Simulation summary

MnP-type NiSi [Pnma]; PBEsol+DMFT; computed bandgap 0.00 eV; vs observed: band gap 0 eV (a metal, no gap)
rhombohedral MgCN2 [R-3m], ε = -3% along [11-20], all other strain components zero; DFT (LDA); strain energy Es 5.151 meV atom⁻¹; axial stress under uniaxial loading (tensile positive) -5.355 GPa
rhombohedral Hf2W3Pt intermetallic [R-3m]; mBEEF; cell volume per atom 17.3 Å^3/atom
La2Ni2GaAs [P-6m2]; DFT (PBEsol); second-order elastic constant C33 108.8 GPa; second-order elastic constant C44 7.35 GPa; free-carrier plasma energy averaged over all directions 3.100 eV; unscreened plasma energy in the basal plane 3.496 eV; Drude plasma energy ħω_p along the c axis 2.094 eV; ρ0λ averaged over transport directions 17.70 10⁻¹⁶ Ω m²
rhombohedral barium lanthanum oxide (Ba3La4O9) [R32]; SevenNet-l3i5 (machine-learned potential); softest optical mode frequency at q = 0 (negative if unstable) -27.76 cm^-1
tetragonal molybdenum tungsten sulfide (Mo3WS12) [P4]; DD-r²SCANH+SOC; computed bandgap 1.76 eV
NiAsS [Pmn21]; DFT (PBEsol); near-Fermi-level density of states (DOS, window half-width ≈ 0.2 eV) 0.589 states/eV per atom; G_VRH 57.01 GPa; aggregate Young's modulus Y (VRH) 149.2 GPa; Voigt-Reuss-Hill Poisson ratio ν_VRH 0.309; longitudinal acoustic velocity (polycrystalline average) 5.850 km/s; vt (polycrystal) 3.076 km/s
orthorhombic Sn2Ge3Si3 [Amm2]; HISS; electron effective mass 0.12 mₑ
rhombohedral lead chromium fluoride (PbCrF6) [R-3m]; MACE-MPA-0 (machine-learned potential) (remark: without LO-TO splitting); top zone-centre optical mode 556 cm^-1
orthorhombic NiPt3 intermetallic [Pmmm], in the NiCu3 lattice; BLYP (remark: doubtful); average vF 3.613 10⁵ m/s
trigonal Zr4S5Te3 [P3m1]; r²SCAN+D3(BJ); softest optical mode frequency at q = 0 (negative if unstable) 14.49 cm^-1
hexagonal YHfNi4Ga2 intermetallic [P-6m2]; HISS+SOC; cell volume per atom 15.0 Å^3/atom
orthorhombic PdS2F [C2221]; hybrid DFT (HSE06); near-Fermi-level density of states (DOS, window half-width ≈ 0.2 eV) 0.268 states/eV per atom
orthorhombic lanthanum zirconium niobium germanide (La2ZrNbGe2) [Immm]; PET-OMat-S (machine-learned potential); formation enthalpy -0.59 eV atom⁻¹
tetragonal Mg4As2O [I4/mmm]; WC; electron effective mass 0.27 mₑ
hexagonal Y2CS [P63/mmc]; DFT (PBEsol); formation enthalpy -1.35 eV atom⁻¹